Computed values

| Compound | Symmetry | Case | Method | Remark | Magnetic moment per atom [μB/atom] | experiment |
|---|---|---|---|---|---|---|
| tetragonal Al5Co2Ta | I4/mmm | (100) surface, film thickness 5.8 Å | r2SCAN+rVV10 | - | 0.19 | - |
| thortveitite-type Mn2As2O7 | - | - | DFT-LDA | not the ground state | 0.91 | - |
| Co3Fe2 | - | (0001) surface slab, film thickness ~8 Å, {111}-oriented with respect to the parent cubic axes, Pd in place of the outermost Co | DFT (PBEsol) | - | 1.86 | - |
| tetragonal Au2SmSi2 | I4/mmm | - | r2SCAN meta-GGA | - | 1.14 | - |
| tetragonal Co2RhHf3 | P4/mmm | (110) surface, film thickness 8.9 Å | N12 | - | 0.08 | - |
| tetragonal CuEuOSe | P4/nmm | (100) surface, film thickness 7.8 Å | DFT (PBEsol) | - | 1.55 | - |
| orthorhombic AlCu3Ti2 | Cmmm | - | DFT (PBEsol) | - | 0.21 | - |
| monoclinic CoI2O6 | P2_1 | - | LDA+U | - | 0.33 | - |
| monoclinic V3WSe8 | Cm | - | HSEsol | - | 0.25 | - |
| orthorhombic VPbBaO4 | Cmcm | - | DFT (PBEsol) | - | 0.12 | - |
| tetragonal Fe2La2O3S2 | I4/mmm | (100) surface, film thickness 3.9 Å | DFT (PBEsol) | - | 0.89 | - |
| GdCu2Ge2 | I4/mmm | (100) surface, 6.0 Å film | HSE06 hybrid DFT | - | 1.52 | - |
| tetragonal Co3Rh | P4/mmm | - | r2SCAN meta-GGA | - | 1.61 | - |
| orthorhombic CuCr2Ti2Te8 | Imm2 | - | AM05 | - | 0.45 | - |
| monoclinic CdMnMg2S2Te2 | Cm | - | HSE06 hybrid DFT | - | 0.62 | - |
| hexagonal Fe | P6/mmm | - | r2SCAN meta-GGA | doubtful: it relaxed to a cell whose proportions differ from the given one's by over 8% | 2.82 | Fe (Im-3m): saturation moment per atom 2.22 μB (magnetization) |
| CrPd2Au6 | C2/m | - | TASK | not the ground state | 0.49 | - |
| monoclinic CoCuBaF6 | C2 | (100) surface, film thickness 8.4 Å | HISS | - | 0.44 | - |
| UPtSn | P-62m | (10-10) surface, 6.3 Å film | BLYP+SOC | - | 0.75 | - |
| Mg2NiBr6 | C2/m | sheet, 1 layer | r2SCAN+D3(BJ) | - | 0.22 | - |
| tetragonal Al3Co2Rh | P4/mmm | (110) surface, film thickness 6.1 Å | r2SCAN meta-GGA | doubtful | 0.21 | - |
| SnFe3Ge | - | (10-11) surface slab, around 8 Å in thickness, indices relative to the ordered structure's axes | r2SCAN meta-GGA | - | 1.38 | - |
| rhombohedral Ni2Y2Se | R-3m | (10-11) surface, film thickness 13.4 Å | HISS | - | 0.08 | - |
| orthorhombic SmSeO3Cl | Pnma | (010) surface, film thickness 7.1 Å | PBEsol+SOC | - | 0.83 | - |
| CoCu6Al | R-3m | (11-20) surface, 10.1 Å film | DFT (PBEsol) | - | 0.18 | - |
| TiBiSe2 | P-6m2 | (11-20) surface, 3.5 Å film | DFT (PBEsol) | doubtful | 0.11 | - |
| CrCo2Ge | Cmmm | - | N12 | - | 1.00 | - |
| tetragonal NiPtCoFe | I-4m2 | - | HISS | doubtful: the cells may be in different spin or electronic states, so their differences needn't come from the stated change | 1.60 | Fe0.25Co0.25Ni0.25Pt0.25 (alloy, Fm-3m): saturation moment per atom 1.456 μB (50 K, isothermal magnetization curve) |
| cubic SmN | Fm-3m | - | optB86b-vdW+U | - | 2.50 | net moment 0.0175 μB/atom (roughly, with spin and orbital parts nearly cancelling) |
| MoIr2Co | I4/mmm | - | HSE06 hybrid DFT | - | 0.55 | - |
| hexagonal CdCuGd | P-62m | - | HSE06 hybrid DFT | - | 2.54 | - |
| tetragonal IrFe5 | P4/mmm | (101) surface, film thickness 10.7 Å | r2SCAN meta-GGA | - | 2.58 | - |